Calculated properties

crystal & space group & system & theory & remark & result & lab value \\
\hline
BiSb3S3Te3 & Imm2 & at 6 GPa & DFT (r2SCAN) & - & mean atomic volume 25.4 Å³ per atom & - \\
YNi4Si6 (yttrium nickel silicide) & I-42m & - & DFT (r2SCAN) & - & mean atomic volume 14.0 Å³ per atom & - \\
ZrTe & Fm-3m & - & SCAN & - & density of states within about 0.2 eV of the Fermi energy 0.995 states/eV per atom; average electron speed at the Fermi level 6.027 10⁵ m/s; energy relative to the P-6m2 phase 461.3 meV atom⁻¹ & - \\
Pd-Ni-Cu-Sn compound PdNiCuSn & Pmmm & - & N12 & - & mean atomic volume 14.1 Å³ per atom & - \\
NiCo2Ge2 & Pmma & - & PET-OMat-S (machine-learned potential) & - & min. optical phonon freq. at Γ (imag. as negative) 70.74 cm^-1 & - \\
Hf-Co-Ni compound HfCoNi4 & F-43m & on the lattice of HfPtNi4 & DFT (r2SCAN) & - & density of states within about 0.2 eV of the Fermi energy 0.634 states/eV per atom; spin polarization near the Fermi level -43.96 %; maximum local spin moment 1.833 μB & - \\
Ac2HfN2S2 & I4/mmm & - & DFT (r2SCAN) & - & harmonic mean of the directional hole effective masses 0.383 m_0 & - \\
In2PSb & P-4m2 & at 6 GPa & DFT (r2SCAN) & - & ΔV/V0 -7.916 % & - \\
Y6In2CN & P4/mmm & - & LAK & - & density of states within about 0.2 eV of the Fermi energy 0.321 states/eV per atom & - \\
tetragonal scheelite BiVO4 & I41/a & -3% uniaxial strain along [001], other dimensions held & PET-OMAD-S (machine-learned potential) & - & elastic strain energy 6.677 meV atom⁻¹; uniaxial stress (tension positive) -5.821 GPa & - \\
Rb2MgHgF6 & Fm-3m & - & PET-MAD-S 1.6 (machine-learned potential) & - & mean atomic volume 15.7 Å³ per atom & - \\
AlB2-type TaB2 & P6/mmm & +2.4% shear strain between [0001] and [11-20] & r²SCAN-L & - & density of states within about 0.2 eV of the Fermi energy 0.348 states/eV per atom; average electron speed at the Fermi level 8.438 10⁵ m/s; elastic strain energy 3.534 meV atom⁻¹; shearing stress (τ) 5.051 GPa & - \\
Ga4Al2As3Bi3 & P3m1 & - & DFT (r2SCAN) & - & mean atomic volume 27.2 Å³ per atom & - \\
Ge2SeTe & - & ultrathin sheet, -0.75% biaxial strain in its plane & DFT-PBEsol & - & elastic strain energy 1.252 meV atom⁻¹; average in-plane stress (tensile positive) -0.524 N/m & - \\
Cu2ZnSiTe4 & Ama2 & - & hybrid DFT (HSE06) & - & computed bandgap energy 1.06 eV & Cu2ZnSiTe4 (stannite, I-42m): band gap = 1.47 eV (300 K, direct) \\
Hg3Be2S5 (mercury beryllium sulfide) & R3m & -3% uniaxial strain along [0001], other dimensions held & DFT (r2SCAN) & - & effective mass of electrons 0.14 m_0 & - \\
Pb3Mn5S8 (lead manganese sulfide) & P3m1 & - & DFT-PBEsol & not the ground state & enthalpy of formation -0.34 eV atom⁻¹ & - \\
TaNb4N5 (tantalum niobium nitride) & R-3m & at 6 GPa & DFT-PBEsol & - & mean atomic volume 10.3 Å³ per atom & - \\
Zr-V-Al compound Zr2VAl3 & R-3m & spins alternating (0001) planes & DFT (r2SCAN) & - & density of states within about 0.4 eV of the Fermi energy 0.482 states/eV per atom; maximum local spin moment 2.100 μB & - \\
Sr2CuP2O8 & C2/m & - & DFT (LDA) & - & computed bandgap energy 0.00 eV & - \\
Pd6Se & R-3m & - & DFT (LDA) & doubtful: it includes the strain energy of another functional's geometry & enthalpy of formation 0.00 eV atom⁻¹ & - \\
L21 ZrRu2Sn & - & - & DFT-PBEsol & - & D_calc 10.47 g/cm^3; mean distance to the closest neighbouring atom 2.769 Å; a-axis length 6.394 Å; average Ru-site bond length (8 nearest neighbors) 2.769 Å & - \\
Nb2MoReSe8 (niobium molybdenum rhenium selenide) & P3m1 & -3% biaxial strain in the (0001) plane & SCAN+rVV10 & - & computed bandgap energy 0.00 eV & - \\
Au-Ga compound Au5Ga3 & P4/mmm & - & DFT-PBEsol & - & mean atomic volume 16.8 Å³ per atom & - \\
CoWP2 (cobalt tungsten phosphide) & P63/mmc & - & DFT (LDA) & - & enthalpy of formation -0.67 eV atom⁻¹ & - \\
Cs2NaMnH6 (cesium sodium manganese hydride) & P-3m1 & spins 120° spiral & CAM-B3LYP & - & computed bandgap energy 5.95 eV & - \\
Na2Pd3O4 & Immm & - & hybrid DFT (HSE06) & - & computed direct gap Eg,dir 2.014 eV & - \\
Sr2CoO3Cl & P4/nmm & spins ferromagnetic & hybrid DFT (HSE06) & doubtful: the run may have ended in a false, metastable or unconverged electronic or spin state & maximum local spin moment 2.345 μB & Sr2CoO3Cl (P4/nmm): ordered moment = 2.82 μB (for Co, at 3 K, by neutron diffraction, on a powder) \\
MgZnMo2N4 (magnesium zinc molybdenum nitride) & P-3m1 & - & MACE-MPA-0 (machine-learned potential) & - & mean atomic volume 10.0 Å³ per atom & - \\
Y-Ru compound YRu & P63/mmc & - & DFT-PBEsol & - & enthalpy of formation -0.19 eV atom⁻¹ & - \\
LuCoGaO4 (lutetium cobalt gallium oxide) & Cm & at 3 GPa & Hartree-Fock & - & maximum local spin moment 2.790 μB & - \\
In2TeSe & P-3m1 & - & vdW-DF-cx & - & mean atomic volume 32.5 Å³ per atom & - \\